According to PET-OMAD-S (machine-learned potential), RbKTe (F-43m) has a transverse speed of sound in a polycrystal of 1.445 km/s and an elastic Debye temperature of 132.6 K.

At the PBEsol level, InAlN$_{2}$ (No. 160) shows a transverse speed of sound in a polycrystal of 3.706 km/s and an elastic Debye temperature of 525.4 K.

At the Stillinger-Weber (force field) level, Zn$_{4}$Te$_{3}$Se (No. 215) shows a transverse speed of sound in a polycrystal of 2.148 km/s and an elastic Debye temperature of 239.1 K.

At the r²SCAN+D4 level, AlB$_{2}$P$_{2}$As (No. 119) shows a transverse speed of sound in a polycrystal of 5.336 km/s and an elastic Debye temperature of 711.7 K.

According to PET-OMAD-S (machine-learned potential), Mg$_{4}$Se$_{3}$S (No. 221) has a transverse speed of sound in a polycrystal of 3.369 km/s and an elastic Debye temperature of 412.6 K.

At the PBEsol level, MgCd3Te4 (Cm) shows a transverse speed of sound in a polycrystal of 1.552 km/s and an elastic Debye temperature of 160.4 K.

According to PBEsol, MgZnO2 (P3m1) (+1% biaxial strain in the (0001) plane) has a transverse speed of sound in a polycrystal of 3.144 km/s and an elastic Debye temperature of 460.8 K.

At the PET-OMAD-S (machine-learned potential) level, Cu$_{3}$In$_{2}$GaO$_{6}$ (No. 12) shows a transverse speed of sound in a polycrystal of 2.669 km/s and an elastic Debye temperature of 383.4 K.

According to PBE, CuRh$_{3}$ (No. 221) has a transverse speed of sound in a polycrystal of 2.860 km/s and an elastic Debye temperature of 397.4 K.

According to PBE, GaBP$_{2}$ (No. 156) has a transverse speed of sound in a polycrystal of 4.651 km/s and an elastic Debye temperature of 604.7 K.

At the PBEsol level, Cu3Au-type Pt$_{3}$Zn shows a transverse speed of sound in a polycrystal of 2.136 km/s and an elastic Debye temperature of 292.8 K.

At the PBEsol level, Si$_{2}$GeSn (No. 25) (biaxially strained by +0.75% in the (001) plane) shows a transverse speed of sound in a polycrystal of 3.207 km/s and an elastic Debye temperature of 366.5 K.

According to PBEsol, YLu$_{3}$Ni$_{4}$Sb$_{4}$ (No. 215) has a transverse speed of sound in a polycrystal of 2.671 km/s and an elastic Debye temperature of 325.3 K.

At the PBEsol level, zincblende GaAs (biaxially strained by -3% in the (001) plane) shows a transverse speed of sound in a polycrystal of 2.814 km/s and an elastic Debye temperature of 333.2 K. As measured, unstrained GaAs (F-43m) has a transverse speed of sound of 3.35 km/s (single crystal, 300 K, piezoelectrically active shear mode). As measured, unstrained GaAs (cubic, F-43m) has a Debye temperature of 344 K.

At the PBEsol level, wurtzite ZnS (P63mc) (started as wurtzite) shows a transverse speed of sound in a polycrystal of 2.836 km/s and an elastic Debye temperature of 352.4 K. As measured, ZnS (F-43m) has a transverse speed of sound of 2.776 km/s (295 K, Voigt-Reuss-Hill average of measured elastic constants). As measured, ZnS (phase not stated) has a Debye temperature of 315 K (calorimetric, low-temperature limit).

According to PBEsol, TiSiC2 (R3m) (+0.75% biaxial strain in the (0001) plane) has a transverse speed of sound in a polycrystal of 4.387 km/s and an elastic Debye temperature of 645.2 K.